Simulation summary

When a (100)-oriented surface of PbCdTe₂ (Pmn2₁) (4.6 Å thick) is calculated with DFT (LDA), the IP is 5.25 eV.
We ran DFT-PBEsol on the (001) surface of α-PbO2-type SnO2 (Pbcn) (7.9 Å film) and found that its E_vac − E_CBM is 6.57 eV. In experiments on SnO2 (P42/mnm), the electron affinity is 4.8 eV.
We ran DFT-PBEsol on a (100)-oriented surface of HfCoNiSi₂ (I4̄m2) (7.5 Å thick) and found that its work function φ is 4.52 eV.
When a two-dimensional (2D) nanosheet of Bi₃SbTe₆ (Cm) (1 monolayer) is calculated with rVV10, the IP is 5.31 eV.
We ran DFT-PBE on a (001)-oriented surface of B31 NiSi (11.0 Å thick) and found that its near-Fermi-level density of states (DOS, window half-width ≈ 0.2 eV) is 0.380 states/eV per atom.
We ran optB88-vdW on a two-dimensional (2D) nanosheet of ZrTiSe₂Te₂ (Pm) (1 monolayer) (remark: doubtful) and found that its near-Fermi-level density of states (DOS, window half-width ≈ 0.2 eV) is 0.304 states/eV per atom.
When Ge substituting for Si (GeSi) in stishovite (SiO₂) (P4₂/mnm) (1 out of 8) is calculated with PBEsol+D3, the computed width of the largest electronic gap close to E_F is 4.261 eV and the computed occupied-unoccupied gap is 4.261 eV. Experimentally, undoped SiO2 (P42/mnm) has an optical gap of 8.75 eV (single crystal, 290 K, optical absorption threshold).
We ran WC on Mg₂Zn₂SeTe₃ (Pmm2) and found that its computed band gap is 1.38 eV.
We ran MS2 on Mo substituting for vanadium (Mo(V)) in Ti₃V₂Si₃ (P6₃/mcm) (1 out of 8) (remark: doubtful: it includes the strain energy of another functional's geometry) and found that its energy of substitution is 0.35 eV.
When a (101̄0)-oriented surface of wurtzite AlN (P6₃mc) (8.1 Å thick) is calculated with DFT (r2SCAN) (remark: doubtful: it includes the strain energy of another functional's geometry), the surface energy σ is 2.38 J/m².
When the neutral Te vacancy (VTe) in TeO₂ (P4₃2₁2) (supercell of 24 atoms) is calculated with HSE06@PBE, the computed width of the largest electronic gap close to E_F is 2.000 eV and the computed occupied-unoccupied gap is 2.000 eV. Experimentally, undoped TeO2 (α, P41212) has an optical gap of 3.75 eV.
When a (111)-oriented surface of antifluorite Mg₂Ge (14.7 Å thick) is calculated with DFT (r2SCAN), the surface energy σ is 0.66 J/m².
We ran PET-OMAD-S (machine-learned potential) on a (110)-oriented surface of TaMo₄ (I4/m) (5.0 Å thick) and found that its surface energy σ is 3.34 J/m².
When a two-dimensional (2D) nanosheet of ordered SnS₁.₅Se₀.₅ (Cm) (2L) is calculated with PBE+D3(BJ), the cleavage energy is 0.34 J/m².
When the neutral Cr vacancy (VCr) in rutile CrO₂ (supercell of 24 atoms) is calculated with DFT-PBE, the near-Fermi-level density of states (DOS, window half-width ≈ 0.4 eV) is 0.372 states/eV per atom, the spin polarization near the Fermi level is 86.79 %, the total spin magnetic moment of the cell is 10 Bohr magnetons and the highest spin moment of any atom is 1.912 Bohr magnetons.
We ran PBE0@PBE on Se substituting for S (SeS) in Mg₃ZnS₂Te₂ (Cmm2) (1 out of 8) and found that its computed width of the largest electronic gap close to E_F is 3.025 eV and its computed occupied-unoccupied gap is 3.025 eV.
We ran DFT-PBEsol on a neutral interstitial O atom (Oᵢ) in rock-salt TiN (32-atom supercell, N-rich conditions) (remark: doubtful: it includes the strain energy of another functional's geometry) and found that its formation energy is 1.80 eV.
When the neutral Zr vacancy (VZr) in ZrSiTe (P4/nmm) (24-atom supercell, referenced to the pure elements) is calculated with DFT-PBEsol, the formation energy is 4.30 eV.
We ran DFT-PBE on a thin (110)-oriented layer of LiAg₂Ge (thickness ~9 Å, Mg replacing the outermost Ag atoms) and found that its work function φ is 3.68 eV.
We ran DFT (r2SCAN) on a (112̄0)-oriented surface of ordered AlAs₀.₅Sb₀.₅ (P3m1) (10.4 Å thick) and found that its IP is 5.24 eV.
We ran DFT-PBE on a (100)-oriented surface of β-tin-type InSb (9.0 Å thick) and found that its work function φ is 4.44 eV. In experiments on InSb (zinc blende, F-43m), the work function is 4.77 eV.
When a neutral C vacancy (next to 2 Hf and 4 Ta) in HfTa3C4 (Pm-3m) (32-atom cell, from the pure elements) is calculated with PET-OMat-S (machine-learned potential), the formation energy is 0.62 eV.
When a two-dimensional (2D) nanosheet of ordered SnS₁.₂₅Se₀.₇₅ (Cm) (1 monolayer) is calculated with PBE+D3(BJ), the cleavage energy is 0.33 J/m².
We ran MACE-MPA-0 (machine-learned potential) on Hf5ZrN6 (C2/m) and found that its VRH shear modulus G is 128.7 GPa, its VRH-averaged elastic modulus E is 333.8 GPa, its ν_H is 0.297, its longitudinal wave speed c_L in a polycrystal is 5.956 km/s, its shear sound speed (polycrystalline) is 3.199 km/s and its elastic Debye temperature θ_D is 467.8 K.
We ran DFT-PBEsol on the (110) surface of B2 PtAl (Pm-3m) (13.0 Å film) and found that its work function φ is 4.85 eV.
When a (311)-oriented surface of diamond-cubic Ge (Fd3̄m) (3.5 Å slab, dangling bonds saturated with H) is calculated with DFT-PBEsol, the computed band gap is 2.41 eV.
We ran DFT-PBE on Pb substituting for Al (PbAl) in Sr₂AlTaO₆ (C2/m) (1 out of 4) (remark: doubtful: it includes the strain energy of another functional's geometry) and found that its energy of substitution is 8.92 eV.
We ran MACE-MPA-0 (machine-learned potential) on ilmenite-type MgSnO3 (R-3) and found that its bulk modulus is 147 GPa.
We ran PBE+D3(BJ) on Sb substituting for Cd (SbCd) in CdCl₂ (R3̄m) (doped with 14.3% antimony) and found that its lattice parameter along the a axis is 3.959 Å, its lattice constant c is 17.07 Å, its mean distance between the dopant and its 6 nearest neighbours is 2.838 Å and its relative change in volume per atom is 2.956 %.
We ran PBE+D3(BJ) on Li substituting for Cd in CdHgBr4 (P-4m2) (under +2% of biaxial strain in the (001) plane, 1 in 4) (remark: doubtful: the moment doesn't fit the electron count, so bands are partly filled on this k-mesh) and found that its total spin magnetic moment of the cell is 0.833 Bohr magnetons and its highest spin moment of any atom is 0.077 Bohr magnetons.
We ran hybrid DFT (HSE06) on a two-dimensional (2D) nanosheet of Sb₂Te₃ (R3̄m) (1 monolayer) and found that its E_vac − E_CBM is 4.09 eV.
We ran PBE+D3(BJ) on dolomite-type CaB₂SnO₆ (remark: doubtful: it includes the strain energy of another functional's geometry) and found that its ΔH_f is -2.45 eV per atom.